Computed values

Calculations on a free-standing 2D crystal of HfSSe [#156] (1L nanosheet) with DFT-LDA (remark: doubtful: it includes the strain energy of another functional's geometry) yield a formation energy from the elements of -1.46 eV per atom.
With PBE+U, we obtain for ordered Mg0.5Zn0.5O [#123] (remark: doubtful: it includes the strain energy of another functional's geometry) an enthalpy of mixing ΔH_mix from the Fm-3m end members ZnO and MgO of -4.630 meV atom⁻¹.
With r2SCAN meta-GGA, we obtain for a neutral Se-on-S antisite (site 1 of 2) in ZnCd5S2Se4 [#156] (36-atom supercell, referenced to the pure elements) an E_f of 0.10 eV.
Calculations on Ag substituting for Cu (site 1 of 2) in Cu2ZnHfS4 [I-4] (1 in 8) with HSE06 hybrid DFT yield a computed maximum gap around the Fermi energy of 2.411 eV and a computed energy gap between occupied and unoccupied states of 2.411 eV.
Calculations on a neutral missing Be atom (3-fold site) in barium beryllium oxide BaBe3O4 [#190] (64-site supercell) with DFT (PBE) yield a total magnetization of the cell of 2 μ_B and a largest local magnetic moment (spin contribution) of 0.377 μ_B.
With DFT (PBE), we obtain for Y2LuScO6 [R3] (remark: doubtful: it includes the strain energy of another functional's geometry) a formation energy from the elements of -3.46 eV per atom.
With DFT (PBEsol), we obtain for Al substituting for Cd (next to 3 Se and 1 Te) in ordered Zn0.5Cd0.5Se0.75Te0.25 [#156] (doped with 25% aluminum) a cell parameter a of 4.232 Å, a cell length c of 13.61 Å, an average nearest-neighbor distance at the 4-coordinate dopant site of 2.555 Å and a ΔV_atom/V_atom of -1.054 %.
Calculations on a neutral missing Si atom (site 4 of 5) in ordered W0.75Mo0.25Ge0.25Si1.75 [#25] (24-site supercell) with DFT (PBE) yield a DOS near EF (about ±0.4 eV) of 0.343 states/eV per atom.
With HSE06@PBE, we obtain for a free-standing 2D crystal of hafnium zirconium sulfide Hf2ZrS6 [#148] (2 monolayers) an ionization potential (IP) of 6.89 eV.
With DFT (PBE), we obtain for BaZrO3 (barium zirconate) [#140] a formation energy from the elements of -3.28 eV per atom. In experiments on BaZrO3 (Pm-3m), the formation enthalpy is -1780 kJ/mol, or -3.689 eV/atom (298 K, Barin's thermochemical tables).
With PET-MAD-S 1.6 (machine-learned potential), we obtain for the (11-20) Ti2Hf2CN3 surface [#166] (slab thickness = 7.8 Å) an E_surf of 3.20 J/m2.
With MACE-MPA-0+D3(BJ) (machine-learned potential), we obtain for ordered Sn0.5Ge0.5Sb2Te4 [#8] a polycrystalline shear modulus in the Voigt-Reuss-Hill approximation of 16.39 GPa and a VRH-averaged elastic modulus E of 43.35 GPa.
Calculations on the lanthanum ruthenium phosphide LaRu2P2 [#139] with DFT (PBE) yield a DOS near EF (about ±0.4 eV) of 0.501 states/eV per atom.
With PBE0@PBE, we obtain for a sheet of SnZnTe2 [R3m] (2 layers) a computed energy gap of 1.58 eV.
Calculations on the (11-20) surface plane of CuInO2 (copper indium oxide) [#156] (slab thickness = 3.4 Å) with r2SCAN+SOC yield an electron affinity χ of 4.04 eV.
Calculations on the (110) rutile magnesium fluoride surface [#136] (slab thickness = 16.4 Å) with DFT (PBE) yield an electron affinity χ of 2.85 eV.
Calculations on ordered Si0.3125Ge0.6875 [#6] with DFT-LDA yield a computed energy gap of 0.22 eV.
Calculations on a (110)-oriented slab of FeRh (iron rhodium) (thickness ≈ 10 Å) with revPBE yield a work function of 4.66 eV.
With revPBE, we obtain for Al4Ga2InScO12 [#6] (remark: doubtful: it includes the strain energy of another functional's geometry) a formation energy from the elements of -2.28 eV per atom.
Calculations on the (11-20) surface of GeSi3 [R3m] (11.6 Å film, hydrogen-capped) with HSE06@PBE yield an ionization potential (IP) of 4.92 eV.
Calculations on a neutral missing S atom (site 1 of 6) in ordered Hg0.5Cd0.5S [#8] (36-atom supercell, referenced to the pure elements) with DFT-LDA (remark: doubtful: it includes the strain energy of another functional's geometry) yield an E_f of 2.42 eV.
Calculations on the hafnium cobalt nickel silicide HfCoNiSi2 [#119] with MACE-MPA-0 (machine-learned potential) yield a formation energy from the elements of -0.76 eV per atom.
With revPBE, we obtain for the (110) zinc blende gallium phosphide surface (slab thickness = 13.6 Å) a computed energy gap of 1.18 eV. In experiments on bulk GaP (zincblende, F-43m), the band gap is 2.3 eV (300 K).
With MACE-MPA-0 (machine-learned potential), we obtain for Si substituting for Ga (site 3 of 6) in Ga3N2P [#156] (1 of 18 replaced) a substitution energy E_sub of -0.24 eV.